Comparing methods with experiment: band gap

LaFe2Ge2 (I4/mmm). Calculations give 0.00 eV with HSE06, 0.00 eV with optB88-vdW, 0.00 eV with r²SCAN, 0.00 eV with PBE and 0.00 eV with PBEsol. Measurements give 0 eV (a metal, no gap).

K2TeI6 (P21/c). Calculations give 1.81 eV with r2SCAN+rVV10 and 2.17 eV with HSE06. Experiment gives 1.38 eV (optical gap, optical).

tetragonal BiOI (P4/nmm). Calculations give 2.49 eV with GW (G0W0@PBEsol), 2.46 eV with GW (G0W0@PBE), 1.53 eV with PBEsol, 2.37 eV with mBJ and 1.88 eV with r²SCAN. Experiment gives 1.74 eV (matlockite, indirect), 1.78 eV (p-type), 1.71 eV (powder, optical absorption edge) and 1.89 eV.

rock-salt ScC (Fm-3m). Calculations give 0.00 eV with LDA, 0.00 eV with BLYP, 0.00 eV with r²SCAN, 0.00 eV with PBEsol and 0.00 eV with PBE. In the lab it is 0 eV (a metal, no gap).